When L12 Ir3Zr is calculated with r2SCAN+rVV10, the mass per unit volume is 18.09 g/cm³, the E_hull (compound itself excluded from the hull) is -131 meV atom⁻¹, the atomization energy per atom is 7.99 eV atom⁻¹ and the density of states at the Fermi level is 0.623 per eV per atom.

We ran phonons alone in PBEsol, at 300 K on Cu4KS3 (space group P4/mmm) and found that its electron mean free path λ (300 K) is 4.7 nm.

We ran r2SCAN+rVV10 on BLu (space group P6/mmm) and found that its total magnetic moment per atom is 0.0 Bohr magnetons per atom.

When TiO(SeO3) (space group C2/c) is calculated with r2SCAN+D4, the formation enthalpy is -2.1 eV atom⁻¹.

When LuVWO6 (space group Pna21) is calculated with r2SCAN+U, the total magnetic moment per atom is 0.2 Bohr magnetons per atom.

When CsSm5Te8 (space group C2/m) is calculated with r2SCAN+rVV10, the V/N is 39 A^3/atom.

We ran r2SCAN on BBe2Sc (space group Cmcm) and found that its bulk modulus K is 131 GPa.

When MgMn2O4 (I41/amd) is measured, the volume is 10.88 Å³/atom (diffraction). We ran r2SCAN+U on spinel MgMn2O4 (space group I41/amd) and found that its V/N is 11 A^3/atom.